Computed values

At the optB86b-vdW level, the (001) surface of TaNiGe (space group Pnma) (14.2 Å film) shows a work function of 4.44 eV. According to r²SCAN+SOC, ScHfSn (100) (space group No. 129) (8.4-Å-thick slab) has a work function of 3.80 eV. According to DFT (PBEsol), Pt2Al (100) (space group No. 62) (5.4-Å-thick slab) (remark: doubtful: this method may have relaxed the cell to another structure than the given one) has a work function of 4.86 eV. At the HSE06 hybrid DFT level, orthorhombic molybdenum hemicarbide (110) (3.7-Å-thick slab) shows a work function of 3.47 eV. In experiments on Mo2C (phase not stated), the work function is 4.74 eV. According to r2SCAN meta-GGA, a (101) slab of Mg3AuAg2 (~9 Å thick ({310} of the parent cubic lattice)) has a work function of 3.66 eV. At the HSE06 hybrid DFT level, Ca2GaAl2 (010) (space group No. 12) (4.5-Å-thick slab) shows a work function of 3.21 eV. At the r2SCAN meta-GGA level, a (100) slab of MnPd2Ga (film thickness ca. 8 Å, Miller indices {110} in the underlying tetragonal lattice, Al substitution at the outermost Ga positions) shows a work function of 4.42 eV. According to DFT (PBEsol), Fe4Ni5 (100) (space group No. 139) (7.5-Å-thick slab) has a work function of 4.41 eV. According to HSE06 hybrid DFT, bismuth cuprate (100) (space group No. 139) (3.9-Å-thick slab) has a work function of 4.72 eV. As measured, Bi2CuO4 (P4/ncc) has a work function of 5.79 eV (film, UPS secondary-electron cutoff). At the DFT-LDA level, V5Ru6Zn (010) (space group No. 65) (12.6-Å-thick slab) shows a work function of 4.81 eV. At the DFT (PBEsol) level, YNiAl3 (001) (space group No. 62) (21.1-Å-thick slab) shows a work function of 3.01 eV. According to HSE06 hybrid DFT, Fe5O8 (110) (space group No. 12) (14.3-Å-thick slab) (remark: doubtful: the run may have ended in a false, metastable or unconverged electronic or spin state) has a work function of 5.93 eV.